Computed values

## Ca2CdBi2 (Cmc21), on the lattice of Sr2CdBi2
HSE06 results
computed lowest direct band-gap energy E_dir: 0.313 eV

## Au2 Si5 Sr2 Zn1 (Amm2)
HSE12+SOC results
average volume per atom: 19.6 Å³/atom

## Co1 N1 Zn3 (P4/mmm), +2% uniaxial strain along [001]
r²SCAN results
density of states within about 0.2 eV of the Fermi energy: 0.283 states/eV per atom
spin polarisation near the Fermi level: -23.20 %
largest single-site spin moment (m_max): 0.946 Bohr magnetons
total energy per atom referenced to zero strain: 4.026 meV atom⁻¹
σ_uniaxial (tensile > 0): 5.024 GPa

## Mg5 S1 Se4 (Immm), +3.6% uniaxial strain along [010]
r2SCAN+rVV10 results
computed band gap: 2.38 eV

## AuAlS2 (R-3m)
AM05 results
formation enthalpy: -0.67 eV/atom

## Au3 Sb1 Se4 (I-42m)
LAK results
density of states within about 0.4 eV of the Fermi energy: 0.371 states/eV per atom

## hexagonal CdSe, +0.75% uniaxial strain along [11-20]
PBEsol results
average volume per atom: 28.2 Å³/atom
expt.: unstrained CdSe (P63mc): volume 28.05 Å³/atom (diffraction)

## Ga2AlBAs4 (R3m)
r²SCAN results
computed band gap: 0.38 eV

## Ag2 Ca1 Se2 (P-3m1)
r²SCAN results
frequency of the lowest Γ-point optical mode (negative values denote imaginary frequencies): 66.51 cm^-1

## HgZn2SeTe2 (P3m1)
PET-MAD-S 1.6 (machine-learned potential) results
formation enthalpy: -0.50 eV/atom

## As2 Cd1 P2 Sn2 Zn1 (C2), +2% uniaxial strain along [001]
r²SCAN results
frequency of the lowest Γ-point optical mode (negative values denote imaginary frequencies): 62.05 cm^-1

## C1 Rh1 V2 (P6_3/mmc)
r2SCAN+SOC results
average volume per atom: 11.4 Å³/atom